Calculated properties

ScNbGe (scandium niobium germanide) (space group I4/mmm) was studied in PBEsol, where its E_f equals -0.69 eV atom⁻¹.
Within r²SCAN, ZnGaAlO₄ (zinc gallium aluminum oxide) (space group Imma) is found to have an E_f of -2.44 eV atom⁻¹.
Within r²SCAN, Zr₃ZnN (zirconium zinc nitride) (space group Cmcm) is found to have an E_f of -1.02 eV atom⁻¹.
B2 RhGa (space group Pm-3m) was studied in r²SCAN, where its E_f equals -0.73 eV atom⁻¹. Experiment gives it a formation enthalpy of -146 kJ/mol (give or take 0.024, by direct synthesis calorimetry).
Within r²SCAN, Ti3Mn2In (space group P4/mmm) is found to have an E_f of -0.17 eV atom⁻¹.
intermetallic U₂Co₂In (space group P4/mbm) was studied in r²SCAN, where its E_f equals -0.07 eV atom⁻¹.
Within r²SCAN, intermetallic YPt₂Au₃ (space group Imm2) is found to have an E_f of -0.65 eV atom⁻¹.
Within r²SCAN, intermetallic SrIr₃Ga₂ (space group P6/mmm) is found to have an E_f of -0.55 eV atom⁻¹.
Within r²SCAN, Pd21Ge8 (space group I41/a) is found to have an E_f of -0.47 eV atom⁻¹.
Within r2SCAN+rVV10, palladium sulfate (space group C2/c) is found to have an E_f of -1.09 eV atom⁻¹.
SrNiTeO₆ (space group P312) was studied in r2SCAN+rVV10, where its E_f equals -1.71 eV atom⁻¹.
anti-Ruddlesden-Popper Sr₄P₂O (space group I4/mmm) was studied in r2SCAN+rVV10, where its E_f equals -1.81 eV atom⁻¹.
Within r²SCAN, ZnAlPS (space group R3m) is found to have an E_f of -0.87 eV atom⁻¹.
Within r²SCAN, Li3TiIn4 (space group P4/mmm) is found to have an E_f of -0.31 eV atom⁻¹.
GaSnBi (space group Pnma) was studied in r2SCAN+rVV10, where its E_f equals 0.16 eV atom⁻¹.
Within PBEsol, intermetallic TiTa₈ (space group I4/mmm) is found to have an E_f of 0.02 eV atom⁻¹.
Within r²SCAN, Ta4InC2 (space group Cmcm) is found to have an E_f of -0.34 eV atom⁻¹.
intermetallic BaIn₂Al₂ (space group I4/mmm) was studied in r²SCAN, where its E_f equals -0.39 eV atom⁻¹.
Within r²SCAN, KCuMnSe₃ (potassium copper manganese selenide) (space group P2₁/m) is found to have an E_f of -0.79 eV atom⁻¹.
Within r²SCAN, CdSc₂Se₄ (cadmium scandium selenide) (space group Fd3̄m) is found to have an E_f of -1.63 eV atom⁻¹.
Within r2SCAN+rVV10, BiPdSe (bismuth palladium selenide) (space group F4̄3m) is found to have an E_f of -0.24 eV atom⁻¹.
Within r²SCAN, Mg₂Ni₂Ge (magnesium nickel germanide) (space group Immm) is found to have an E_f of -0.30 eV atom⁻¹.
Within r²SCAN, K₄RuO₅ (potassium ruthenium oxide) (space group C2) is found to have an E_f of -1.48 eV atom⁻¹.
In₂Ti₂O₇ (indium titanium oxide) (space group C2/m) was studied in r²SCAN, where its E_f equals -2.63 eV atom⁻¹.